DFT results

Formula  Space group  System  Theory  Result  lab value
Mn2FeO6  P21/c  -  r2SCAN+U  density 5.09 g/cm³; energy above competing phases 64 meV/atom  -
Nb2MnB6  P6/mmm, no. 191  -  r2SCAN  shear modulus 170.3 GPa; Young's modulus 411 GPa  -
Na2FeO4  Cmcm, no. 63  -  HSE06  narrowing of the HSE06 gap on aligning the spins 0.27 eV; HSE06 gap with parallel spins 2.89 eV  -
NaTl3Se4  I422  -  r2SCAN  electronic permittivity by r2SCAN 9.36  -
RuBr2Cl6  P-1, no. 2  -  r2SCAN+rVV10  volume 27.5 Å³ per atom  -
Tl2HgO2  P-3m1, no. 164  -  PBEsol  formation energy -0.52 eV per atom  -
I  C2/m, no. 12  no spin  r2SCAN+D3  formation energy 0.00 eV per atom  -
Cu2MnCl4  Cmmm, no. 65  -  r2SCAN  net magnetic moment 0.00 μB per atom  -
AcTeBr  P4/nmm, no. 129  -  r2SCAN+D4  net magnetic moment 0.00 μB per atom  -
NaTaSe2  P63/mmc, no. 194  -  HSEsol  formation energy -1.13 eV per atom  -
CsPrCdSe3  Cmcm, no. 63  -  r2SCAN+rVV10  volume 32.8 Å³ per atom  volume 32.43 Å³/atom (153 K, diffraction)
Ca3Pt2  R-3, no. 148  -  r2SCAN  formation energy -0.91 eV per atom  -
Li4TeO5  I4/m, no. 87  -  HSE06  computed least direct gap 4.89 eV  -
Co2AsO6  C2/m  -  r2SCAN+U  net magnetic moment 0.00 μB per atom  -
CrO2  I-42d, no. 122  -  r2SCAN+rVV10  net magnetic moment 0.67 μB per atom  CrO2 (tetragonal, P42/mnm): saturation moment per atom 0.667 μB (low temperature)
LaIr4PbB4  F222  -  r2SCAN  formation energy -0.52 eV per atom  -